Computed values

compound & space group & system & method & remark & result & experiment \\
\hline
NV⁻ defect in diamond containing 2.4% carbon-13 and strained by (+1.5, +1.5, 0)% & - & - & r2SCAN with core polarisation & - & isotropic ¹³C HFCC at C1 138 MHz & - \\
TlAlF4 & C2/c & - & r2SCAN+rVV10 & - & net spin moment 0.00 Bohr magnetons per atom & - \\
K2Cu11S7 & C2 & - & DFT (r2SCAN) & - & E$_{form}$ -0.40 eV per atom & - \\
La4C2F5 & Immm & - & r2SCAN+rVV10 & - & net spin moment 0.00 Bohr magnetons per atom & - \\
tetragonal CdCl$_{2}$ (cadmium(II) chloride) & I4$_{1}$/amd & - & r2SCAN+D4 & - & E$_{form}$ -1.37 eV per atom & CdCl2 (C19, R-3m): formation enthalpy = -391.5 kJ/mol (298.15 K) \\
NaYPo2 & R-3m & - & r2SCAN+rVV10 & - & atomic volume 33.4 Å³ per atom & - \\
hexagonal HoThAl$_{6}$ & P$\bar{6}$m2 & - & DFT (r2SCAN) & - & atomic volume 20.3 Å³ per atom & - \\
CuCrS2 & R3m & - & DFT (r2SCAN) & - & maximum local moment m$_{max}$ 2.75 Bohr magnetons; μ_0M_s 0.00 T; ferromagnetic stabilization energy relative to the lowest competing magnetic order -4 meV per magnetic atom & ordered moment = 2.37 μB (for Cr, by neutron diffraction) \\
hexagonal CeAuSb (10$\bar{1}$2) surface & P6$_{3}$/mmc & - & r2SCAN+rVV10 & - & work function φ 3.60 eV & - \\
orthorhombic BaY$_{2}$NiO$_{5}$ & Immm & - & DFT (r2SCAN) & - & density 6.15 g/cc; energy relative to the most stable decomposition products 12 meV/atom; cohesive energy per atom 6.29 eV per atom & - \\
rhombohedral CaPtF$_{6}$ (calcium hexafluoroplatinate) & R$\bar{3}$ & permittivity: HSE06 & an optimally tuned hybrid (PBE-based, from HSE06's permittivity) & - & tuned SR EXX fraction 41.9 %; Wannier spread Ω of the orbital used for tuning 2.42 Å² & - \\
Mg2P3Cl & C2/c & - & DFT (r2SCAN) & - & density 2.18 g/cc; energy relative to the most stable decomposition products 90 meV/atom; cohesive energy per atom 3.34 eV per atom & - \\
niobium-doped WSe$_{2}$ with a dopant concentration of 10^19.6 cm⁻³, annealed at 425 °C after growth at 900 °C, an anion share of 0.3 and a hydrogen partial pressure of 10^−3.5 bar & - & - & VASP (PBEsol with hybrid band edges) & - & log10 of the hole concentration in cm⁻³ 18.76; log10 of the solubility limit in cm⁻³ 20.69; supersaturation of the dopant -0.624 eV & - \\
gallium-doped GeO$_{2}$ with a dopant concentration of 10^18.5 cm⁻³, annealed at 1025 °C after growth at 1100 °C, an anion share of 1 and a hydrogen partial pressure of 10^0 bar & - & - & VASP (PBEsol with hybrid band edges) & hydrogen from H2 or its compound with the anion, whichever gives it the lower chemical potential & acceptor energy level 0.178 eV & - \\
hexagonal KPt & P6$_{3}$/mmc & - & DFT (PBE) & - & net spin moment 0.00 Bohr magnetons per atom & - \\
B2 YIr & Pm$\bar{3}$m & - & DFT (PBE) & - & atomic volume 20.2 Å³ per atom & volume = 19.65 Å³/atom (diffraction) \\